DFT results

Q: What does r2SCAN meta-GGA give for Hf2TiC3 (space group P-3m1)?
A: The intrinsic resistivity at 300 K is 14.2 μΩ-cm.

Task: estimate the r2SCAN+rVV10 result for trigonal Ca2Y3Se4I2 (space group No. 164).
Answer: B_0 39 GPa

Task: estimate the r2SCAN meta-GGA result for tetragonal Cu4Zn5Al (space group No. 83).
Answer: root-mean-square Fermi speed ⟨v_F²⟩^(1/2) 13.19 10⁵ m/s, ω_p,a 8.31 eV, ħω_p,b 8.31 eV and unscreened plasma frequency along c 7.76 eV

Task: estimate the r2SCAN, quasi-harmonic to first order result for hexagonal GdTa7O19 (space group No. 188).
Answer: r2SCAN-calculated average linear thermal expansivity at room temperature 5.7 10⁻⁶/K, r2SCAN average linear TEC in the range 300–1000 K 6.8 10⁻⁶/K, r2SCAN-calculated mean Grüneisen constant at room temperature 1.37 and thermal pressure coefficient αK_T at room temperature calculated with r²SCAN 3.42 MPa/K

Q: What does r2SCAN meta-GGA give for trigonal CaSnWO6 (space group No. 149)?
A: The average volume per atom is 13.3 Å^3/atom.

Task: estimate the r2SCAN meta-GGA result for orthorhombic Ti4ZnB6 (space group No. 65).
Answer: magnetization M 0.00 μB per atom

Task: estimate the G0W0 from r2SCAN (with r2SCAN's spin-orbit coupling added) result for monoclinic MgBe3Te4 (space group No. 5).
Answer: calculated E_g^dir (G0W0+SOC) 3.11 eV and calculated offset of the smallest direct gap above the band gap in G0W0 with SOC 0.00 eV

Task: estimate the phonons alone in r2SCAN, at 300 K result for tetragonal Y4AsSe3 (space group No. 123) (spin-orbit: if heavy).
Answer: ρ_ph(300 K) from r2SCAN with any SOC correction 30.41 μΩ-cm and electron mean free path λ at room temperature (r2SCAN, with any SOC correction) 4.7 nm

Q: What does r2SCAN+rVV10 give for RhSn3F3 (space group R-3c)?
A: The peak separation of the ¹¹⁹Sn quadrupole doublet is 5.44 mm/s.

Q: What does r2SCAN+rVV10 give for orthorhombic LaSbTe3 (101) (space group No. 62)?
A: The surface energy σ is 0.44 J/m^2.

Task: estimate the HSE06 hybrid DFT result for hexagonal BP (space group No. 194).
Answer: calculated minimum direct energy gap 1.29 eV
In the lab, BP (F-43m) shows a smallest direct gap of 4.25 eV (film, photo- and electroreflectance).

Q: What does r2SCAN's bands fitted to HSE06's (with spin-orbit coupling) give for SrCuScTe3 (space group Cmcm) (temperature: 600, bands: hse06, carriers: electrons, doping: 19)?
A: The energy gap E_g of the band structure used, at the HSE06+SOC level is 0.65 eV.